DFT results

DFT (r2SCAN) run on RuFe(0001) surface (space group #166) finished: E_surf = 2.51 J/m2
DFT (r2SCAN) run on In₂BaO₄ (space group #227) finished: mean atomic volume = 16.1 A^3/atom [measured: In2BaO4 (P21/c): volume = 14.68 Å³/atom (diffraction)]
r2SCAN+rVV10 run on Sn₂HgCu₂O₄ (space group #12) finished: calculated density = 8.71 g/cm³, decomposition energy (negative if stable) = 76 meV per atom, cohesive energy = 4.26 eV/atom, D(E_F) = 0.10 per eV per atom
r2SCAN+rVV10 run on ZnLaSiSb (space group #164) finished: calculated density = 6.08 g/cm³, decomposition energy (negative if stable) = 125 meV per atom, cohesive energy = 4.03 eV/atom, D(E_F) = 0.23 per eV per atom